Task: estimate the rev-vdW-DF2 result for calomel (HgCl).
Answer: minimum optical phonon frequency ω_min at the Γ point (imaginary modes negative) 38.03 cm-1

Task: estimate the DFT (LDA) result for In3AlB2N6 (space group Cm).
Answer: cell volume per atom 11.8 A^3/atom

Q: What does DFT-PBE give for YAuO2 (space group P63/mmc) (under biaxial strain of -1.5% in the (0001) plane)?
A: The cell parameter a is 3.528 angstrom, the lattice parameter c is 12.24 angstrom, the theoretical density is 8.004 g cm⁻³, the average nearest-neighbour interatomic distance is 2.098 angstrom, the shortest O nearest-neighbour distance is 2.038 angstrom and the longest O bond length in the first coordination shell is 2.278 angstrom.

Task: estimate the MACE-MPA-0 (machine-learned potential) result for WB4 (space group Immm).
Answer: cell volume per atom 8.6 A^3/atom
Measurements on WB4 (P63/mmc) find a volume of 7.42 Å³/atom (diffraction).

Task: estimate the PBE+U result for Sr2MnFe2O6 (space group C2/m).
Answer: maximum atom-resolved spin moment 4.010 μB

Task: estimate the DFT-PBEsol result for L12 AuAg3 (space group Pm-3m).
Answer: average DOS within approximately ±0.2 eV of the Fermi level 0.307 states/eV per atom

Q: What does HSE06@PBE give for AgMg2GaSe4 (space group Pmn21) (under biaxial strain of +1.2% in the (010) plane)?
A: The calculated minimum direct band gap is 2.401 eV.

Q: What does r2SCAN+rVV10 give for L10 MnGa (space group P4/mmm)?
A: The magnetization M is 1.43 μB/atom.